Calculated properties

Task: estimate the LDA result for BaCa3O4 (Cmmm, #65) (under an applied pressure of 1.5 GPa).
Answer: V/N 14.8 Å3/atom

Q: What does PET-OMat-S+D3(BJ) (machine-learned potential) give for Cd2Hg2MgS5 (R3m, #160)?
A: The V/N is 24.9 Å3/atom.

Q: What does PBEsol give for As3In4N (Pmm2, #25)?
A: The V/N is 24.4 Å3/atom.

Q: What does r2SCAN give for AgCu6In (P-6m2, #187)?
A: The V/N is 13.4 Å3/atom.

Task: estimate the PET-MAD-S 1.6 (machine-learned potential) result for B4GaMg (P6/mmm, #191).
Answer: V/N 9.3 Å3/atom

Experiment gives C10H20MgO12 (P-1) at ambient pressure a volume of 8.84 Å³/atom (296 K, diffraction).
Q: What does HSE06+D3(BJ) give for C10H20MgO12 (P-1) (at 1 GPa)?
A: The V/N is 8.1 Å3/atom.

Task: estimate the r2SCAN result for AgLi5O4 (C2/m, #12).
Answer: V/N 10.1 Å3/atom

Q: What does PBEsol give for Hg4SSe2Te (Pmm2, #25) (under an applied pressure of 2 GPa)?
A: The V/N is 28.3 Å3/atom.

Task: estimate the MACE-MPA-0+D3(BJ) (machine-learned potential) result for B2Br3I3 (Pm, #6) (under an applied pressure of 2 GPa).
Answer: V/N 31.4 Å3/atom

Task: estimate the HSE06+D3 result for hcp Ar (remark: doubtful: two programs disagree under rVV10).
Answer: V/N 43.6 Å3/atom

Experiment gives SSn (Pnma) a volume of 24.54 Å³/atom (diffraction).
Task: estimate the PET-OMAD-S (machine-learned potential) result for SSn (Pm-3m, #221).
Answer: V/N 21.0 Å3/atom

Q: What does r2SCAN give for BaBr6LaNa (P3, #143)?
A: The V/N is 31.0 Å3/atom.